AgLiP2S6 [C2], under biaxial strain of -1% in the (010) plane
functional: HSE06@PBE
theoretical E_g^dir: 2.526 eV

high tridymite (O2Si), ε_[0001] = +1.6%, uniaxial
functional: PBEsol
volume: 17.3 A^3/atom
experiment: unstrained O2Si (P63/mmc): volume = 15.23 Å³/atom (diffraction)

YSc2InN4 [I-4m2], -0.75% biaxial strain in the (001) plane
functional: optB88-vdW
strain energy per atom: 1.565 meV atom⁻¹
average in-plane stress (tensile positive): -2.669 GPa

Al2SeTe [P3m1]
functional: r2SCAN+D3(BJ)
bulk modulus B_0: 27 GPa

Lu2InGaO6 (lutetium indium gallium oxide) [P-6m2]
functional: MACE-MPA-0 (machine-learned potential)
elastic stiffness c44: 84.61 GPa
polycrystalline Poisson's ratio ν (Hill average): 0.315
longitudinal acoustic velocity (polycrystalline average): 5.561 km s⁻¹
speed of sound (shear waves, polycrystal): 2.891 km s⁻¹
θ_D from the mean sound velocity: 408.9 K

intermetallic FeCoNi2 [Pmm2]
functional: PBE
remark: doubtful: it includes the strain energy of another functional's geometry
enthalpy of formation: -0.05 eV/atom

RbNiBiF6 [Imma]
functional: PBE+U
volume: 19.3 A^3/atom

rock-salt HfN [Fm-3m]
functional: LAK
remark: without LO-TO splitting
top zone-centre optical mode: 488 cm^-1

TaSi4C5 [Cm]
functional: PET-OMat-S (machine-learned potential)
bulk modulus B_0: 200 GPa

I2PPbY [P-6m2], under an applied pressure of 6 GPa
functional: HSE06
theoretical band gap E_g: 0.42 eV

MoC (molybdenum carbide) [P63/mmc], in the unit cell of MoN
functional: PBEsol
average nearest-neighbor distance ⟨d_NN⟩: 2.160 angstrom
mean C-site bond distance (CN = 6): 2.160 angstrom

BrCsI5RbSn [Imm2]
functional: r2SCAN
mass density: 4.412 g/cc
average nearest-neighbor distance ⟨d_NN⟩: 3.097 angstrom
unit-cell parameter a: 8.265 angstrom
unit-cell edge length b: 8.302 angstrom
unit-cell parameter c: 11.54 angstrom
average distance from the Br site to its first coordination shell: 2.646 angstrom

MgCl2 (magnesium chloride), 2D slab
functional: WC
valence band maximum below the vacuum level: 8.08 eV

HfZrS4 (hafnium zirconium sulfide), 2D slab, in-plane ε_xx = ε_yy = +2%
functional: LDA
remark: doubtful
average electron effective mass: 0.51 m_e

rock-salt AlP [Fm-3m]
functional: PET-MAD-S 1.6 (machine-learned potential)
bulk modulus B_0: 105 GPa
experiment: AlP (F-43m): bulk modulus = 95 GPa

AgH8Li2N4Na [C2], ε = +3.6% along [001], all other strain components zero
functional: PBEsol
average electron effective mass: 0.57 m_e

GeSb2S2Te2 [R3m], +3% biaxial strain in the (0001) plane
functional: r2SCAN+rVV10
theoretical band gap E_g: 0.57 eV

InGaP2 (indium gallium phosphide) [P3m1], ε_[0001] = +1%, uniaxial
functional: HSE06@PBE
theoretical E_g^dir: 1.418 eV
experiment: unstrained Ga0.5In0.5P (alloy, F-43m): band gap = 1.85 eV (direct)

intermetallic NbW [Cmmm], under an applied pressure of 3 GPa
functional: PET-OMat-S (machine-learned potential)
frequency of the lowest Γ-point optical mode (negative values denote imaginary frequencies): 154.6 cm^-1

Bi2FeAlO6 (bismuth iron aluminum oxide) [R3], shear strain of +6.75% between the [1-100] and [0001] directions
functional: PBEsol
average nearest-neighbor distance ⟨d_NN⟩: 1.975 angstrom
minimum distance from Fe to its nearest neighbors: 1.927 angstrom
d_max from Fe to its first coordination shell: 2.297 angstrom

LaBiFe2O6 (lanthanum bismuth iron oxide) [R3], under biaxial strain of -0.8% in the (0001) plane
functional: PBEsol
remark: doubtful: the cells may be in different spin or electronic states, so their differences needn't come from the stated change
density of states within about 0.2 eV of the Fermi energy: 0.416 states/eV per atom
degree of spin polarisation around E_F: -98.44 %
largest atomic spin magnetic moment: 3.215 Bohr magnetons
strain energy per atom: 1.407 meV atom⁻¹
average in-plane stress (tensile positive): -1.181 GPa

CuCrTe2 (copper chromium telluride) [P-3m1]
functional: PBEsol
magnetic moment: 0.78 μB per atom

wurtzite SiGe [P63mc]
functional: WC
remark: doubtful: it includes the strain energy of another functional's geometry
energy per atom referenced to the P3m1 structure: 9.52 meV atom⁻¹

GaAl3N4 [Cm], -2.25% biaxial strain in the (001) plane, other dimensions held
functional: LDA
average electron effective mass: 0.32 m_e

zinc-blende GaN [F-43m]
functional: GW (G0W0@LDA)
theoretical band gap E_g: 3.04 eV
experiment: band gap = 3.3 eV (zincblende, 0 K)

CGe7Pb2Si6 [P3m1]
functional: r2SCAN
density of states within about 0.4 eV of the Fermi energy: 0.183 states/eV per atom

Al3AsN4 [P-43m]
functional: LDA
volume: 11.4 A^3/atom

HfTiO4 [P-4m2]
functional: HSE06+D3(BJ)
theoretical band gap E_g: 3.97 eV
experiment: HfTiO4 (orthorhombic, Pbcn): optical gap = 3.42 eV (film, as deposited, indirect allowed transition, XPS Hf:Ti 0.48:0.52, optical absorption)

Ta3WS8 (tantalum tungsten sulfide) [Cmmm]
functional: PET-OMAD-S (machine-learned potential)
Hill-averaged shear modulus G_H: 37.73 GPa
Hill-averaged Young's modulus: 102.8 GPa
polycrystalline Poisson's ratio ν (Hill average): 0.363
longitudinal acoustic velocity (polycrystalline average): 4.963 km s⁻¹
speed of sound (shear waves, polycrystal): 2.303 km s⁻¹
θ_D from the mean sound velocity: 288.8 K

YTaO4 (yttrium tantalum oxide) [I-4m2]
functional: MACE-MPA-0 (machine-learned potential)
remark: without LO-TO splitting
top zone-centre optical mode: 671 cm^-1
experiment: YTaO4 (M fergusonite (monoclinic)): highest zone-centre phonon = 825 cm⁻¹ (Raman-active modes only, Raman spectroscopy)

YScAlN3 (yttrium scandium aluminum nitride) [C2/m], under an applied pressure of 1.5 GPa
functional: PBEsol
remark: doubtful: the gap is so narrow that the bands may be inverted
direction-averaged hole mass m_h (harmonic mean): 0.395 m_e

CdSiN2 [P-6m2]
functional: PBEsol
volume: 12.7 A^3/atom